Computed values

LDA run on InSbTe₃ [R3m], 2D form, 2 monolayers (remark: doubtful) finished: work function φ = 4.6 eV
PBEsol run on HfTeS2, Cl substituting for Te in a sheet, 25% Cl (remark: doubtful) finished: work function φ = 5.1 eV
PBE run on (001) strontium diazenide surface [I4/mmm], 12.6 Å thin film finished: work function φ = 2.9 eV
HSE06 run on trigonal Te [P3121], (0001) surface, 9.9 Å film finished: work function φ = 4.7 eV [experiment: Te (P3121): work function 4.95 eV]
LDA run on 3R-niobium disulfide, 2D form, 2 monolayers finished: work function φ = 6.4 eV
LDA run on MnNiTe₂ [R3m], 2D form, 1L (remark: doubtful) finished: work function φ = 4.5 eV
PBEsol run on (001) body-centered cubic niobium surface, 9.8 Å thin film finished: work function φ = 3.7 eV [experiment: work function 4.02 eV (bcc, single crystal, (001) face)]
r2SCAN run on NiSi [Pmmn], (001) surface, 14.0 Å film finished: work function φ = 4.6 eV [experiment: NiSi (Pnma): work function 4.82 eV]
PBEsol run on (001) Fe₂CoPt surface [Cmcm], 6.1 Å thin film finished: work function φ = 4.9 eV
PBE run on (100) LaCu₂Si₂ surface [I4/mmm], 4.1 Å thin film finished: work function φ = 3.7 eV
PBE run on (001) TiGeSi surface [C2/c], 4.3 Å thin film finished: work function φ = 3.9 eV
rev-vdW-DF2 run on SbGaSe₂Te [Cm], 2D form, 1L (remark: doubtful) finished: work function φ = 5.3 eV
PBEsol run on Ti2Ga [P63/mmc], (10-10) surface, 15.5 Å film finished: work function φ = 3.9 eV
PBE run on TaWSe₄, vanadium dopant on a Ta site in a sheet, 1 out of 6 finished: work function φ = 5.3 eV
PBE run on (112̄0) hexagonal molybdenum phosphide surface, 8.1 Å thin film finished: work function φ = 4.5 eV
RPBE run on bcc Fe [Im-3m], (110) surface, 9.9 Å film finished: work function φ = 4.6 eV [experiment: work function 5.12 eV ((110) face)]
r2SCAN run on (010) NiCuAl surface [Cm], 4.1 Å thin film finished: work function φ = 4.4 eV
PBE run on (010) CoAuSe₄ surface [P2₁/c], 6.0 Å thin film finished: work function φ = 5.1 eV
r2SCAN+D3(BJ) run on BaAl₄, (100) slab, approximately 9 Å thick finished: work function φ = 3.5 eV
PBEsol run on Ta3B2, (100) film, about 9 Å thick, with Nb for the outermost Ta finished: work function φ = 4.0 eV
MS2 run on (100) Rb₅Sr₂Bi₃ surface [I4/mmm], 8.8 Å thin film finished: work function φ = 2.3 eV
PBEsol run on (110) TaVC₂ surface [P4/mmm], 10.8 Å thin film finished: work function φ = 4.0 eV
PBEsol run on WSeTe, Nb substituting for W in a sheet, 8.33% Nb (remark: doubtful: the k-mesh, or the interpolation on it, may be too coarse) finished: work function φ = 4.7 eV
PBEsol run on (110) RuNiAl₂ surface [P4/mmm], 10.5 Å thin film finished: work function φ = 4.9 eV